Computed values

Calculations on cubic double perovskite Sr2AlTaO6 (under uniaxial strain of -1% in the [110] direction) with PBEsol yield an onset energy of strong light absorption (abs. coeff. 10/μm) of 4.427 eV, a R(589 nm) of 13.78 %, a n(589 nm) of 2.181, an optical constant k at λ = 589 nm of 0.000, a n(193 nm) of 1.994 and an optical constant k at λ = 193 nm of 0.561. With r2SCAN, we obtain for KSrSb [P4/nmm] an onset energy of strong light absorption (abs. coeff. 10/μm) of 2.218 eV, a R(589 nm) of 27.59 %, a n(589 nm) of 3.172, an optical constant k at λ = 589 nm of 0.344, a n(193 nm) of 0.786 and an optical constant k at λ = 193 nm of 0.864. Calculations on β-PbO (under uniaxial strain of +1% in the [010] direction) with AK13 yield an onset energy of strong light absorption (abs. coeff. 10/μm) of 3.532 eV, a R(589 nm) of 17.81 %, a n(589 nm) of 2.460, an optical constant k at λ = 589 nm of 0.000, a n(193 nm) of 2.064 and an optical constant k at λ = 193 nm of 1.447. In the lab, unstrained PbO (Pbcm) shows a refractive index of 2.61 (mineral optics). Calculations on K2H4CoTe2O10 [P-1] with PBEsol (remark: doubtful) yield an onset energy of strong light absorption (abs. coeff. 10/μm) of 0.907 eV, a R(589 nm) of 6.015 %, a n(589 nm) of 1.570 and an optical constant k at λ = 193 nm of 0.551.